{"formula": "L21 MgNi2Sb", "case": "silver-on-nickel substitution, 1 of 16 replaced", "xc": "mTASK", "mean density of states in a window of roughly ±0.4 eV centred on EF [states/eV per atom]": 0.388}
{"formula": "ordered Ba2Si0.5Ge0.5(11-20) surface", "sg": "R-3m", "case": "d_slab = 11.1 Å", "xc": "rev-vdW-DF2", "remark": "doubtful: it includes the strain energy of another functional's geometry", "surface energy [J m-2]": 0.50}
{"formula": "MgLaNi2Ga2 intermetallic", "sg": "P-3m1", "case": "neutral vacant gallium site, 24-atom host supercell", "xc": "r2SCAN meta-GGA", "average outward relaxation of the first-neighbor shell around the defect [Å]": 0.256, "largest atomic shift in the host crystal [Å]": 0.566}
{"formula": "Pt2GaSi (platinum gallium silicide)", "sg": "P21/m", "xc": "DFT (PBEsol)", "bulk modulus B [GPa]": 178}
{"formula": "wolframite-type ScNbO4", "sg": "P2/c", "xc": "HSE06 hybrid DFT", "cell length a [Å]": 4.807, "lattice constant b [Å]": 5.679, "c-axis lattice parameter [Å]": 5.083, "theoretical density [g/cm³]": 4.833, "mean nearest-neighbor separation [Å]": 1.935, "interaxial angle β in the conventional cell [degrees]": 91.17}
{"formula": "Sr2Pd4GeBi3", "sg": "P-4m2", "case": "neutral palladium-on-bismuth antisite defect (5-fold site), 30-atom host supercell", "xc": "HSE12", "mean density of states in a window of roughly ±0.4 eV centred on EF [states/eV per atom]": 0.409}
{"formula": "LaAgPb intermetallic", "sg": "P63mc", "case": "(11-20) facet, d_slab = 9.7 Å", "xc": "HSE06 hybrid DFT", "remark": "doubtful: it includes the strain energy of another functional's geometry", "surface energy [J m-2]": 0.98}
{"formula": "Na4AgI5 (sodium silver iodide)", "sg": "R-3m", "case": "(11-20) facet, d_slab = 6.7 Å", "xc": "DFT-LDA", "remark": "doubtful: it includes the strain energy of another functional's geometry", "surface energy [J m-2]": 0.34}
{"formula": "In2Te (indium telluride)", "case": "(110)-oriented film, ~12 Å thick, outermost In replaced by Ag", "xc": "r2SCAN meta-GGA", "mean density of states in a window of roughly ±0.2 eV centred on EF [states/eV per atom]": 0.153}
{"formula": "La3Ag2Al4", "case": "(001) film, about 8 Å thick (on the ordered crystal's own axes), with In for the outermost Al", "xc": "GAM", "mean density of states in a window of roughly ±0.2 eV centred on EF [states/eV per atom]": 0.781}
{"formula": "Mg2YAs2 (magnesium yttrium arsenide)", "sg": "P-3m1", "case": "(11-20) facet, d_slab = 10.7 Å", "xc": "r2SCAN meta-GGA", "electron work function [eV]": 3.34}
{"formula": "AuHS", "sg": "Aem2", "case": "neutral vacant gold site, 48-atom host supercell", "xc": "r2SCAN+D3(BJ)", "average outward relaxation of the first-neighbor shell around the defect [Å]": -0.238, "largest atomic shift in the host crystal [Å]": 0.292}
{"formula": "Hf2AgS4 (hafnium silver sulfide)", "sg": "Fd-3m", "xc": "r2SCAN+SOC", "ΔEf [eV per atom]": -1.47}
{"formula": "RhPtPd2Ga2", "sg": "Pmc21", "case": "(110) surface, 3.6 Å film", "xc": "PET-MAD-S 1.6 (machine-learned potential)", "surface energy [J m-2]": 1.78}
{"formula": "AuIn intermetallic", "sg": "Cmcm", "case": "(001) facet, d_slab = 10.7 Å", "xc": "HSE06 hybrid DFT", "mean density of states in a window of roughly ±0.2 eV centred on EF [states/eV per atom]": 0.344}
{"formula": "Ta3VMn4Co8", "sg": "Pm-3m", "xc": "MACE-MPA-0 (machine-learned potential)", "ΔEf [eV per atom]": -0.14}
{"formula": "Au2SnBi2 intermetallic", "sg": "P21/m", "case": "(010) facet, d_slab = 4.3 Å", "xc": "DFT (PBEsol)", "remark": "doubtful", "electron work function [eV]": 4.10}
{"formula": "YZnSn intermetallic", "sg": "P63/mmc", "case": "arsenic-on-tin substitution, 1 of 12 replaced", "xc": "r2SCAN meta-GGA", "cell length a [Å]": 4.431, "c-axis lattice parameter [Å]": 16.16, "average distance from the dopant site to its 3 nearest neighbors [Å]": 2.611, "change in cell volume per atom [%]": -1.083}
{"formula": "CeCo2P2 (cerium cobalt phosphide)", "sg": "I4/mmm", "xc": "DFT (PBEsol)", "cell length a [Å]": 3.835, "c-axis lattice parameter [Å]": 9.414, "measured": "a = 3.889, c = 9.533 Å (2 K, neutron powder diffraction)"}
{"formula": "Mn4AlC2As", "sg": "P-6m2", "xc": "DFT (PBEsol)", "bulk modulus B [GPa]": 202}
{"formula": "ZrPd2P2 (zirconium palladium phosphide)", "sg": "P-3m1", "xc": "r2SCAN meta-GGA", "cell length a [Å]": 3.902, "c-axis lattice parameter [Å]": 6.276}
{"formula": "Zr2Ni2GeSb(110) surface", "sg": "I-42d", "case": "d_slab = 8.4 Å", "xc": "DFT (PBEsol)", "mean density of states in a window of roughly ±0.2 eV centred on EF [states/eV per atom]": 0.657}
{"formula": "Fe2Co5PtNi4 intermetallic", "sg": "P-1", "xc": "r2SCAN meta-GGA", "ΔEf [eV per atom]": -0.06}
{"formula": "Ir5Rh4 intermetallic", "sg": "Immm", "case": "(001) facet, d_slab = 5.7 Å", "xc": "DFT (PBEsol)", "surface energy [J m-2]": 3.22}